DFT results

Calculations on ScFe3Si2 (P6/mmm) with r2SCAN yield a largest atomic moment of 2.21 μB, a magnetisation of 0.00 T, a size of the spin polarisation at Fermi level of 0.00 % and a lead of parallel spins over the best other order of -81 meV per magnetic atom.
Calculations on BaRuO3 (barium ruthenium oxide) (P-6m2, No. 187) with r2SCAN (remark: the magnetic order is undecided) yield a largest atomic moment of 0.64 μB and a magnetisation of 0.00 T. Experiment gives BaRuO3 (3C cubic perovskite, Pm-3m) a saturation moment per atom of 0.16 μB.
Calculations on Sr4VO6 (strontium vanadium oxide) (R-3c, No. 167) with r2SCAN yield a largest atomic moment of 0.78 μB, a magnetisation of 0.00 T and a lead of parallel spins over the best other order of -4.8 meV per magnetic atom.
With r²SCAN+U, we obtain for Ba3Cr2O8 (barium chromium oxide) (C2, No. 5) a largest atomic moment of 0.77 μB, a magnetisation of 0.11 T and a lead of parallel spins over the best other order of 1 meV per magnetic atom.
With r2SCAN, we obtain for intermetallic CoNi2 (P63/mmc, No. 194) a largest atomic moment of 2.00 μB, a magnetisation of 1.22 T, a size of the spin polarisation at Fermi level of 75 % and a lead of parallel spins over the best other order of 14 meV per magnetic atom.
Calculations on L21 Co2HfGa with r2SCAN yield a largest atomic moment of 1.21 μB, a magnetisation of 0.00 T, a size of the spin polarisation at Fermi level of 0.00 % and a lead of parallel spins over the best other order of -54 meV per magnetic atom. As measured, it has a saturation moment per atom of 0.15 μB.
Calculations on Mn2BiTe (P-6m2) with r2SCAN yield a largest atomic moment of 4.27 μB, a magnetisation of 0.00 T, a size of the spin polarisation at Fermi level of 0.00 % and a lead of parallel spins over the best other order of -14 meV per magnetic atom.
With r2SCAN, we obtain for Sr11CaGdBi11Cu12S36 (Pm) (remark: the magnetic order is undecided) a largest atomic moment of 6.99 μB, a magnetisation of 0.05 T and a lead of parallel spins over the best other order of 0.0 meV per magnetic atom.
Calculations on Ni3Ga2GeO8 (P213, No. 198) with r²SCAN+U (remark: the magnetic order is undecided) yield a largest atomic moment of 1.68 μB, a magnetisation of 0.00 T and a lead of parallel spins over the best other order of -2 meV per magnetic atom.
Calculations on Fe2O3 (iron oxide) (Pbca, No. 61) with r²SCAN+U yield a largest atomic moment of 3.91 μB, a magnetisation of 0.00 T and a lead of parallel spins over the best other order of -233 meV per magnetic atom. In experiments on Fe2O3 (R-3c), the ordered moment is 4.22 μB (for Fe). In experiments on Fe2O3 (maghemite (γ)), the saturation magnetisation is 0.528 T.
With PBEsol, we obtain for NpPt3 (P63/mmc) a largest atomic moment of 2.82 μB, a magnetisation of 0.51 T, a size of the spin polarisation at Fermi level of 93 % and a lead of parallel spins over the best other order of 18 meV per magnetic atom.
With r2SCAN, we obtain for AgNb2O6 (P21/c) a largest atomic moment of 0.47 μB, a magnetisation of 0.00 T and a lead of parallel spins over the best other order of -6 meV per magnetic atom.